DFT results

- Nb2RuAg3 (#194): HSE06 V/N 17.1 Å³/atom
- Na3TaF8 (C2/c), at 2 GPa: PBEsol V/N 11.9 Å³/atom; vs observed: Na3TaF8 (C2/c) at ambient pressure: volume 12.42 Å³/atom (diffraction)
- TaRuCoPt (#47): BEEF-vdW V/N 14.3 Å³/atom
- Li2Nb2Se3S (#156): PET-OMAD-S (machine-learned potential) V/N 17.1 Å³/atom
- Ca3HfTiMnO9 (#156): MACE-MPA-0 (machine-learned potential) V/N 12.2 Å³/atom
- SrBiSeS (R3m): mBEEF V/N 28.7 Å³/atom
- GeSiC (#46): SOGGA V/N 13.2 Å³/atom
- Ta2W3 (#139): PET-OMat-S (machine-learned potential) V/N 16.9 Å³/atom
- CuMoFe2Pt4 (#123), (001) in-plane biaxial strain of -0.75%: PBEsol V/N 13.6 Å³/atom
- Mg4Ta2O9 (#147): MACE-MPA-0 (machine-learned potential) (remark: doubtful) V/N 11.6 Å³/atom; vs observed: Mg4Ta2O9 (P-3c1): volume 10.82 Å³/atom (diffraction)
- YSc2SiC (P4/mmm): HSE06 V/N 18.8 Å³/atom
- Rh3Pd2 (#166): r²SCAN V/N 14.2 Å³/atom
- AsBi3Se2Te4 (Imm2): PBEsol V/N 28.9 Å³/atom
- Xe (Im-3m): HSE06+D3 V/N 73.1 Å³/atom
- BaVAsO6 (#149): HSE06 V/N 13.7 Å³/atom
- Sc4AsTe2Se (I4/mmm): PBEsol V/N 22.4 Å³/atom
- Sn6GeSi5 (P3m1): r²SCAN V/N 27.4 Å³/atom
- Ge5Te6 (#166): r²SCAN+rVV10 V/N 27.0 Å³/atom
- CaCuZn2Se4 (#121): PBEsol V/N 24.4 Å³/atom
- ZnAl2GeN4 (#121): PET-MAD-S 1.6 (machine-learned potential) V/N 10.9 Å³/atom
- CuInSn (#99), under 4 GPa pressure: r²SCAN V/N 19.7 Å³/atom
- Y4PtAl3 (#25): PBEsol V/N 23.3 Å³/atom
- C5H4I2OS2 (#15): HSE06+D3(BJ) V/N 15.8 Å³/atom
- V3Cr3Sb2 (R32), at 5 GPa: r²SCAN V/N 13.7 Å³/atom
- ScRu2P2 (#139): OFR2 V/N 14.6 Å³/atom
- PbSn2HgS4 (#10): PET-OMAD-S (machine-learned potential) V/N 23.2 Å³/atom
- CaLaAuCd (#216): optB86b-vdW V/N 26.3 Å³/atom
- Sr5CaCd4 (P4/mmm), -1% biaxial strain in the (001) plane: SevenNet-0 (machine-learned potential) V/N 36.9 Å³/atom
- BaSnO3 (#221), under 12 GPa pressure: rigid-ion Morse (force field) V/N 13.1 Å³/atom; vs observed: BaSnO3 (Pm-3m) at ambient pressure: volume 13.87 Å³/atom (diffraction)
- Mg4Se2I3Br (#8): PET-OMat-S+D3(BJ) (machine-learned potential) V/N 26.8 Å³/atom
- Pb2SnSiAs4 (#82): PET-MAD-S 1.6 (machine-learned potential) V/N 28.0 Å³/atom
- Gd2C (R-3m): vdW-DF-cx+U V/N 23.0 Å³/atom